{"formula": "monoclinic Ag2In2Te3S", "sg": "C2, no. 5", "xc": "r²SCAN+rVV10", "volume [Å³ per atom]": 30.8}
{"formula": "orthorhombic Ti2Rh3Ge", "sg": "Cmmm, no. 65", "xc": "DFT-r2SCAN", "volume [Å³ per atom]": 14.4}
{"formula": "hexagonal CeCu2Al3", "sg": "P6/mmm, no. 191", "xc": "DFT-r2SCAN", "volume [Å³ per atom]": 17.2}
{"formula": "SnIBr", "sg": "P3m1", "xc": "r²SCAN+rVV10", "volume [Å³ per atom]": 37.0}
{"formula": "trigonal LiYBe2H8", "sg": "P-3m1, no. 164", "xc": "DFT-r2SCAN", "volume [Å³ per atom]": 9.4}
{"formula": "orthorhombic PdSn", "sg": "Pnma, no. 62", "measured": "volume 18.74 Å³/atom (diffraction)", "xc": "DFT-r2SCAN", "volume [Å³ per atom]": 19.5}
{"formula": "orthorhombic CsTlHg2Se4", "sg": "I222, no. 23", "xc": "r²SCAN+rVV10", "volume [Å³ per atom]": 33.4}
{"formula": "tetragonal Rh2ZnSi", "sg": "P4/mmm, no. 123", "xc": "DFT-r2SCAN", "volume [Å³ per atom]": 13.0}